First-principles data

We ran PET-OMAD-S+D3(BJ) (machine-learned potential) on orthorhombic Al2B3N5 (space group Imm2) (+1% biaxial strain in the (001) plane) and found that its volume is 7.6 Å³/atom.

We ran DFT (LDA) on monoclinic Al2GaInP3As (space group Cm) and found that its formation energy is -0.43 eV/atom.

We ran DFT-r2SCAN on tetragonal ZrYAs (space group P4/nmm) and found that its formation energy is -1.15 eV/atom.

When CoPdZn2N (space group P4/mmm) is calculated with DFT-PBEsol, the volume is 11.9 Å³/atom.

When orthorhombic Zn3Mg2S4Se (space group Imm2) is calculated with PET-OMat-S (machine-learned potential), the bulk modulus is 60 GPa.

We ran DFT (LDA) on cubic Ga2Sc6N (space group Fm-3m) (remark: doubtful: it includes the strain energy of another functional's geometry) and found that its formation energy is -0.91 eV/atom.

We ran DFT-PBEsol on Mg3NBi (space group Pm-3m) (remark: doubtful) and found that its mean electronic relative permittivity is 19.29 and its long-wavelength refractive index (mean over directions) is 4.392.

We ran DFT-r2SCAN on tetragonal Al5AuZr (space group P4/mmm) and found that its formation energy is -0.34 eV/atom.

We ran PET-OMat-S (machine-learned potential) on Ti6PdAs2 (space group P-62m) and found that its bulk modulus is 133 GPa.

When Ca2CdZnSe4 (space group Amm2) is calculated with DFT-HSE06, the computed smallest direct gap is 2.587 eV.

When hexagonal HfTe2 (hafnium ditelluride) (space group P6_3mc) is calculated with optPBE-vdW (remark: without LO-TO splitting), the highest zone-center phonon is 177 cm-1.

When CuZnBi (space group F-43m) is calculated with PET-OMat-S (machine-learned potential), the volume is 20.9 Å³/atom.

We ran DFT (LDA) on cubic GaCo2Ti (space group Fm-3m) (+3% biaxial strain in the (001) plane) (remark: doubtful) and found that its volume is 11.8 Å³/atom. Experimentally, unstrained GaCo2Ti (Fm-3m) has a volume of 12.47 Å³/atom (diffraction).

We ran PET-MAD-S 1.6 (machine-learned potential) on tetragonal Pd5Ti3 (space group P4/mmm) (-0.8% biaxial strain in the (110) plane) and found that its lowest optical phonon at the zone centre (negative if imaginary) is 61.02 cm⁻¹.

We ran DFT (LDA) on hexagonal ZrHfB4 (space group P6/mmm) (on the lattice of HfTaB4) and found that its density of states within about 0.2 eV of the Fermi level is 0.092 states/eV per atom.

We ran PET-OMAD-S (machine-learned potential) on BaTl2Te4 (space group P4/nbm) and found that its bulk modulus is 19 GPa.